crystal	space group	case	measured	method	remark	result
Mo2Ru2CN3	P3m1, no. 156	-	-	r2SCAN meta-GGA	-	density of states within about 0.2 eV of the Fermi energy 0.794 states/eV per atom
LaYO3	P-3m1, no. 164	-	-	MACE-MPA-0 (machine-learned potential)	-	softest optical mode frequency at q = 0 (negative if unstable) 67.00 cm^-1
BaAlSiH	P3m1	+2% biaxial strain in the (10-10) plane	-	HSE06@PBE	-	theoretical E_gap 1.1 eV
Na5Cl4Br	R-3m, no. 166	(0001) in-plane biaxial strain of -2.25%	-	DFT (PBEsol)	-	energy relative to the unstrained structure 3.970 meV atom⁻¹; mean in-plane stress σ∥ (positive = tensile) -1.059 GPa
ZnO	R-3m	on the lattice of NiO	unstrained ZnO (P63mc): longitudinal speed of sound 6.4 km/s (300 K), Debye temperature 414 K (calorimetric, T→0 limit from published cryogenic heat capacities); unstrained ZnO (hexagonal, P63mc): Poisson's ratio 0.358 (293 K, polycrystal average from single-crystal data); unstrained ZnO (wurtzite, P63mc): transverse speed of sound 2.857 km/s (single crystal, 298 K, Hill average from single-crystal constants, ultrasonic pulse)	AM05	-	C44 135.5 GPa; Poisson's ratio (Voigt–Reuss–Hill average) 0.336; longitudinal sound velocity vl (polycrystalline) 7.666 km/s; aggregate shear-wave velocity VS 3.808 km/s; Debye characteristic temperature from elastic data 618.1 K
NiFe	R-3m, no. 166	-	Fe0.5Ni0.5 (alloy, Fm-3m): saturation moment per atom 1.56 μB (single crystal, 300 K, disordered, volume magnetization)	DFT (PBEsol)	-	net magnetic moment μ 1.6 μ_B/atom
SnSi2Ge3	I-4m2, no. 119	-	-	PET-MAD-S 1.6 (machine-learned potential)	-	energy per atom referenced to the C222 atomic arrangement 0.234 meV atom⁻¹
CdZn2S3	Imm2, no. 44	-	-	Stillinger-Weber (force field)	-	mean atomic volume 21 Å³/atom
TiIn	Pm-3m, no. 221	-	-	DFT (PBEsol)	without LO-TO splitting	top zone-centre optical mode 218 cm^-1
alpha-Zr	-	+2% uniaxial strain parallel to [11-20]	-	PET-OMat-S (machine-learned potential)	without LO-TO splitting	top zone-centre optical mode 135 cm^-1
beta-NaS	P63/mmc	-	-	DFT (PBEsol)	doubtful	directionally averaged hole effective mass (harmonic mean) 0.901 m_e
CdHg5S6	C2, no. 5	-	-	DFT (PBE)	-	density ρ 6.950 g/cm³; avg. NN distance rNN 2.410 angstrom; a-axis length 20.19 angstrom; b lattice parameter 4.534 angstrom; unit-cell parameter c 7.095 angstrom; β (conventional cell) 105.8 deg
Al	I41/amd	-	Al (Fm-3m): volume 16.60 Å³/atom (diffraction)	DFT-LDA	-	mean atomic volume 18 Å³/atom
Ge2Si5C5	Cm, no. 8	-	-	r2SCAN meta-GGA	doubtful	a-axis length 19.95 angstrom; unit-cell parameter c 6.788 angstrom; first-shell Si bond distance (max.) 2.586 angstrom
Sc3InYN5	I4mm, no. 107	-	-	PET-OMAD-S (machine-learned potential)	-	G_Hill 129.6 GPa; modulus of elasticity (Hill average) 314.5 GPa; C11 363.1 GPa; C12 78.95 GPa; C13 104.2 GPa; C33 341.6 GPa
cubic LaAlO3	Pm-3m	+1.6% biaxial strain in the (001) plane	-	DFT (PBE)	-	energy relative to the unstrained structure 5.621 meV atom⁻¹; mean in-plane stress σ∥ (positive = tensile) 5.322 GPa
La2Ag3Cu3Al4	Amm2, no. 38	+0.8% uniaxial strain parallel to [010]	-	r2SCAN meta-GGA	-	density of states within about 0.4 eV of the Fermi energy 0.423 states/eV per atom; energy relative to the unstrained structure 0.461 meV atom⁻¹; longitudinal stress in uniaxial tension (+) or compression (−) 0.864 GPa
C36 Laves phase NbCo2	-	-	-	DFT (PBEsol)	-	density of states within about 0.4 eV of the Fermi energy 1.488 states/eV per atom
In2Ga2As3P	P3m1, no. 156	(10-10) in-plane biaxial strain of +3%	-	DFT (PBE)	-	mean atomic volume 27 Å³/atom
In2GaP3	Imm2	+1.5% uniaxial strain along [100], other dimensions held	-	PBE+D3	-	electron effective mass m* 0.05 m_e
NaZnCO3F	P-6m2, no. 187	-	-	vdW-DF-cx	doubtful	directionally averaged hole effective mass (harmonic mean) 2.518 m_e
Ti2SiGeO8	Immm, no. 71	(001) in-plane biaxial strain of +1.5%, no out-of-plane cell relaxation	-	DFT (PBEsol)	-	electron effective mass m* 0.61 m_e
Hg4SeTe2S	Aem2	-	-	DFT (PBEsol)	-	mean atomic volume 31 Å³/atom
NbCoNiSi2	I-4m2, no. 119	-	-	DFT (PBE)	-	density of states within about 0.2 eV of the Fermi energy 0.606 states/eV per atom; spin polarization near the Fermi level 26.90 %; highest spin magnetic moment among all atomic sites 0.274 μ_B
LiAgTe	P4/nmm	-	-	LDA+SOC	-	density of states within about 0.4 eV of the Fermi energy 0.185 states/eV per atom
GeSi2O6	C222	+3% uniaxial strain along [010]	-	PBE0@PBE	-	theoretical E_gap 7.2 eV
ScGaO3	Pnma	-	-	r2SCAN+rVV10	-	mean atomic volume 10 Å³/atom
tetragonal BaTiO3	P4mm, no. 99	-	density 6.017 g/cm³, a = 3.989, c = 4.029 Å (tetragonal perovskite type)	DFT (PBEsol)	-	density ρ 6.045 g/cm³; avg. NN distance rNN 2.089 angstrom; a-axis length 3.967 angstrom; unit-cell parameter c 4.070 angstrom; smallest separation between any titanium atom and another atom 1.839 angstrom
ZrGeO4	I-4m2, no. 119	-	-	PET-OMAD-S (machine-learned potential)	-	softest optical mode frequency at q = 0 (negative if unstable) 151.8 cm^-1
Ge2CrMoTe6	-	two-dimensional structure	-	DFT (PBE)	-	highest spin magnetic moment among all atomic sites 2.922 μ_B
Ba3La2Bi3	P-4m2, no. 115	-	-	DFT (PBE)	-	density of states within about 0.2 eV of the Fermi energy 1.226 states/eV per atom
SnGe5N8	R-3m, no. 166	(11-20) in-plane biaxial strain of -0.8%	-	r2SCAN meta-GGA	-	mean atomic volume 10 Å³/atom